{"formula": "SiSe2", "sg": "I-42d", "xc": "DFT-PBEsol", "formation energy [eV atom⁻¹]": -0.41, "experiment": "SiSe2 (Ibam): formation enthalpy -180 kJ/mol (298 K, thermochemical tables)"}
{"formula": "BaSrMn2O6", "sg": "P-3m1", "case": "(2+2) SL", "xc": "PBE+U", "remark": "not the ground state", "maximum spin magnetic moment on a single atom [Bohr magnetons]": 3.011}
{"formula": "BiSbS3", "case": "sheet", "xc": "PBE+D3(BJ)", "remark": "doubtful", "E_vac − E_VBM [eV]": 6.12}
{"formula": "SnGeS3Se", "sg": "P3m1", "case": "(2+2) SL", "xc": "optB88-vdW", "atomic volume [A^3/atom]": 22.9}